Computed values

## HfO6Pb2Ti (No. 99)
DFT-PBE results
volume per atom: 14 A^3/atom

## CN4Nb4SiTa4 (No. 21), -3% biaxial strain in the (001) plane
PET-MAD-S 1.6 (machine-learned potential) results
volume per atom: 13 A^3/atom

## GaAl2Sb2As (Imm2)
DFT-PBE results
volume per atom: 28 A^3/atom

## fluorite CeO2 (Fm-3m), at 16 GPa
LAK results
volume per atom: 13 A^3/atom
experimental value: CeO2 (Fm-3m) at ambient pressure: volume = 13.20 Å³/atom (diffraction)

## Pb6SSe2Te3 (No. 12), +3.6% biaxial strain in the (001) plane
DFT-PBEsol results
volume per atom: 31 A^3/atom

## PbPdS2 (No. 74), at 2 GPa
PET-MAD-S 1.6 (machine-learned potential) results
volume per atom: 21 A^3/atom

## C6Cr4MoNb (No. 187)
DFT-PBE results
volume per atom: 9 A^3/atom

## Cr2Si6W (No. 21), +2% biaxial strain in the (001) plane
MACE-MPA-0+D3(BJ) (machine-learned potential) results
volume per atom: 13 A^3/atom

## fcc Nb
SCAN results
volume per atom: 19 A^3/atom
experimental value: Nb (Im-3m): volume = 18.56 Å³/atom (diffraction)

## Ga8ScSr (No. 12)
PET-OMat-S (machine-learned potential) results
volume per atom: 20 A^3/atom

## HfN5Zr4 (No. 87), -1% uniaxial strain along [001]
PET-MAD-S 1.6 (machine-learned potential) results
volume per atom: 12 A^3/atom

## LiMg14O16Sb (No. 123)
SevenNet-l3i5 (machine-learned potential) results
volume per atom: 10 A^3/atom

## In2LuO6Sc (No. 164), at 5 GPa
PET-OMat-S (machine-learned potential) results
volume per atom: 13 A^3/atom

## 2H-CSi (No. 186), +0.8% biaxial strain in the (10-10) plane
PBE+D3 results
volume per atom: 11 A^3/atom
experimental value: unstrained CSi (P63mc): volume = 10.34 Å³/atom (diffraction)

## willemite-II N4Si3
DFT (LDA) results
volume per atom: 9 A^3/atom
experimental value: N4Si3 (P63/m): volume = 10.40 Å³/atom (295 K, diffraction)

## In4SSe3 (No. 187)
DFT (LDA) results
volume per atom: 27 A^3/atom